| Compound | Symmetry | Case | Functional | Remark | Calculated energy band gap [eV] | experimental value |
|---|---|---|---|---|---|---|
| Mg4BiAsN6 | Cm | - | B3LYP | - | 2.83 | - |
| beta-cristobalite-type GeO2 | I-42d | +1.2% uniaxial strain along [001] | DD-RSH-CAM | - | 8.65 | unstrained GeO2 (rutile, P42/mnm): band gap 4.68 eV (10 K, optical absorption) |
| HfCuSi2 | P4/nmm | - | MGGAC | - | 0.00 | - |
| Hg2Mg2Se3Te | P-4m2 | biaxial ε∥ = -1.6%, (100) plane | DFT-PBEsol | doubtful: the gap is so narrow that the bands may be crossed or inverted | 0.14 | - |
| pseudowollastonite-type strontium metasilicate | - | biaxial ε∥ = -0.8%, (100) plane | r2SCAN50 | - | 9.69 | - |
| Cs2PtCl2Br2 | Pmm2 | - | DFT-HSE06 | - | 3.38 | - |
| CuGa3As2Te2 | P-4m2 | biaxial ε∥ = +0.5%, (110) plane | HISS | - | 1.27 | - |
| Hf2PtSe6 | R-3 | - | r2SCAN+D3(BJ) | - | 0.97 | - |
| BiSb3Te6 | Pm | - | HSE06+D3(BJ) | - | 0.32 | BiSb3Te6 (alloy, R-3m): band gap 0.17 eV (FTIR absorption edge) |
| SrCuPF | P4/nmm | cell parameters taken from SrCuAsF | DFT-r2SCAN | - | 0.00 | - |
| Ga7AlSe8 | P3m1 | - | evGW@r2SCAN | - | 2.14 | - |
| K2CaCdSb2 | P-4m2 | uniaxially strained by +2.4% along [100], zero transverse strain | DFT-HSE06 | - | 1.19 | - |
| TiMoCN | P4mm | cell parameters taken from TiNbCN | DFT-HSE06 | - | 0.00 | - |
| In3AlN4 | R3m | - | DFT-r2SCAN | - | 0.43 | - |
| AlBAs2 | P-4m2 | biaxial ε∥ = -1%, (100) plane | rMGGAC | - | 1.11 | - |
| Ga2Al2PAs3 | Cm | - | N12-SX | - | 1.84 | - |
| Li2CdCl2Br2 | Cmmm | cell parameters taken from Li2MgCl2Br2 | PBE0 | - | 5.10 | - |
| DyWO4 | Cmmm | - | DFT-HSE06 | doubtful: the cells may be in different spin or electronic states, so their differences needn't come from the stated change | 1.81 | - |
| Si3GeC6 | Cm | biaxial ε∥ = +0.75%, (100) plane | DFT (LDA) | - | 0.67 | - |
| PbMgSSe | C2/m | - | B3PW91 | - | 2.71 | - |
| TiPd7 | Fm-3m | - | MS-B86bl | - | 0.00 | - |
| Ir6Zn3ZrAl2 | Immm | biaxial ε∥ = -1.5%, (100) plane | optB88-vdW | - | 0.00 | - |
| CaMgTl2Cl6 | R-3 | - | DFT-HSE06 | - | 5.35 | - |
| 15R-silicon carbide | R3m | - | DFT-HSE06 | - | 2.86 | band gap 3.02 eV (15R, 0 K) |
| LaPt3 | Pm-3m | cell parameters taken from LaSn3 | HISS | - | 0.00 | - |
| Zn6S2TeSe3 | P1 | -0.75% uniaxial strain along [001] | DFT-HSE06 | - | 2.47 | - |
| RbZn2BO3Cl2 | R32 | - | PBEsol+D3(BJ) | - | 3.81 | optical gap 6.26 eV (UV absorption) |
| CaCu2Se2 | P-3m1 | - | HSEsol | - | 1.86 | - |
| Tl3SCl | C2/m | - | HISS+SOC | - | 0.55 | - |
| Ca3Cd2Cu2As4 | P-3m1 | - | DFT-PBEsol | - | 0.23 | - |
| AuIn2 | Fm-3m | +1.5% uniaxial strain along [110] | SOGGA11 | - | 0.00 | unstrained AuIn2 (Fm-3m): band gap 0 eV (a metal, no gap) |
| NaMoGa2F6 | Fm-3m | - | evGW0@r2SCAN | - | 3.32 | - |